First-principles data

| crystal | symmetry | case | measured | theory | remark | result |
|---|---|---|---|---|---|---|
| Tl$_{2}$H$_{2}$I$_{3}$Br | No. 42 | ε$_{biax}$ = -1% in the (001) plane | - | SCAN+rVV10 | - | theoretical minimum direct band gap 1.936 eV |
| PtRuTiHfSb₂ | Cc | +2.4% uniaxial strain along [010] | - | r2SCAN+rVV10 | - | theoretical minimum direct band gap 1.112 eV |
| Rb$_{3}$RhH$_{6}$ | No. 225 | - | - | optB86b-vdW | - | theoretical minimum direct band gap 2.965 eV |
| Ga$_{3}$AlP$_{2}$As$_{2}$ | No. 156 | - | - | PBEsol+D3 | - | theoretical minimum direct band gap 1.047 eV |
| InGaN$_{2}$ | No. 166 | ε$_{biax}$ = +0.8% in the (10$\bar{1}$0) plane | In0.5Ga0.5N (alloy, wurtzite, P63mc): band gap = 1.75 eV (film, 295 K, optical absorption) | HSE | - | theoretical minimum direct band gap 1.739 eV |
| Mg$_{2}$AgGaTe$_{4}$ | No. 121 | +4.5% [001] uniaxial strain | - | HISS | - | theoretical minimum direct band gap 2.491 eV; E$_{strain}$ 5.865 meV atom⁻¹; uniaxial tensile stress (negative in compression) 1.390 GPa |
| Cu2InGaTe4 | I-4 | - | Cu2InGaTe4 (alloy, I-42d): band gap = 1.27 eV (film, optical absorption) | HSE | - | theoretical minimum direct band gap 1.208 eV |
| TeSe$_{2}$ | No. 5 | 2 GPa | - | HSE06+D3(BJ) | - | theoretical minimum direct band gap 0.853 eV |
| OsO$_{4}$ | No. 121 | 4 GPa | - | r2SCAN+rVV10+SOC | - | theoretical minimum direct band gap 3.331 eV |
| HfZrS$_{3}$Te | No. 8 | ε$_{biax}$ = +0.75% in the (100) plane | - | vdW-DF-C09 | doubtful: the gap is so narrow that the bands may be crossed or inverted | theoretical minimum direct band gap 0.170 eV |
| LaBi$_{2}$O$_{4}$Br | No. 123 | -0.8% [100] uniaxial strain | - | vdW-DF3-opt1 | - | theoretical minimum direct band gap 1.567 eV |
| Sc$_{2}$AlN$_{3}$ | No. 139 | 3 GPa | - | GGA-PBEsol | doubtful: the gap is so narrow that the bands may be crossed or inverted | theoretical minimum direct band gap 0.264 eV |